Formula; Symmetry; System; Functional; Remark; Computed lowest direct band-gap energy E_dir [eV]; measured
MoSeTe; P-6m2; -1% biaxial strain in the (0001) plane; GW (G0W0@PBE); doubtful; 1.078; -
chalcopyrite ZnSiP2; I-42d; -; HSEsol; -; 1.965; smallest direct gap 2.98 eV (chalcopyrite, A transition, pseudodirect material)
GaSe; -; sheet, +2.25% biaxial strain in its plane; PBE0@PBE; -; 3.031; -
Al2PSb; P3m1; uniaxial strain ε = -1.5% along [11-20]; GW (G0W0@PBE); -; 1.005; -
BiSbSeTe2; -; sheet, -1% biaxial strain in its plane; PBE; -; 1.108; -
stannic oxide; C2221; -; rSCAN; -; 2.801; SnO2 (rutile, P42/mnm): band gap 3.8 eV (powder, UV-vis-NIR diffuse reflectance)
chalcopyrite silver aluminum diselenide; I-42d; biaxial ε∥ = +1.5%, (110) plane; HSE06@PBE; -; 2.057; unstrained AgAlSe2 (I-42d): band gap 2.7 eV (powder, diffuse reflectance)
WMoO6; P21/m; -; HSE06@PBE; -; 3.750; -
Sr2HfSnO6; P4/mmm; P = 8 GPa; r²SCAN; -; 4.112; -
cesium hexaiodostannate(IV) double perovskite; -; -; r²SCAN; -; 0.448; -
alpha-sodium hydroxide; -; initially P21/m; r²SCAN; -; 3.715; -
Hf2ZrS6; C2/m; -1.5% biaxial strain in the (001) plane; PBE0@PBE; -; 2.412; -
GeSSe; -; atomically thin sheet, keeping the SnSSe lattice; HSE06; -; 1.145; -
lithium bromide; F-43m; -; PBE0@PBE; -; 6.912; LiBr (rock salt, Fm-3m): band gap 7.6 eV (mostly low-temperature values)
CsLuCl4; R-3m; -; r²SCAN; -; 5.459; -
Mg2PBr; R3m; -; PBEsol+D3(BJ); -; 0.375; -